How well do first-principles methods describe LiCl·H2O (Cmcm)?

Volume: lab: 11.10 Å³/atom (diffraction); 11.26 Å³/atom (173 K, diffraction) | calculated: SevenNet-0 (machine-learned potential) 11.49 Å³/atom; WC 10.71 Å³/atom; r2SCAN+D3 10.77 Å³/atom; DFT-PBEsol 10.72 Å³/atom; DFT-r2SCAN 11.06 Å³/atom; MACE-MPA-0+D3(BJ) (machine-learned potential) 11.39 Å³/atom; r2SCAN+rVV10 10.81 Å³/atom; PET-OMat-S (machine-learned potential) 11.27 Å³/atom; DFT-PBE 11.51 Å³/atom; PBE+D3 10.89 Å³/atom
Formation energy: lab: -712.5 kJ/mol for LiH2ClO, or -1.477 eV/atom (formation enthalpy, powder, 298.15 K, National Bureau of Standards evaluation of thermochemical measurements) | calculated: DFT-PBE -1.371 eV/atom; the RPA on formation and cohesion (on r2SCAN's orbitals) -1.47 eV/atom; r2SCAN+D3 -1.514 eV/atom; r2SCAN+rVV10 -1.515 eV/atom; DFT-r2SCAN -1.475 eV/atom; MACE-MPA-0+D3(BJ) (machine-learned potential) -1.565 eV/atom; SevenNet-0 (machine-learned potential) -1.415 eV/atom; PBE+D3 -1.442 eV/atom; DFT-PBEsol -1.436 eV/atom